Computed values

According to SOGGA, cubic RuNiPtIn in F-43m, no. 216 has an E_form of 0.10 eV atom⁻¹. At the GGA-PBEsol level, Ca2TiSe4 in Cmmm shows an extinction coefficient at 193 nm of 1.728. In the lab, Pd2Ga (Pnma) shows a formation enthalpy of -0.667 eV per atom (give or take 0.021, by high-temperature direct synthesis calorimetry). At the BEEF-vdW level, monoclinic Pd2Ga in C2/m, no. 12 shows an E_form of -0.56 eV atom⁻¹. According to HSE06, monoclinic Ag2AuGa4 in C2/m, no. 12 (remark: doubtful: it includes the strain energy of another functional's geometry) has an E_form of -0.02 eV atom⁻¹.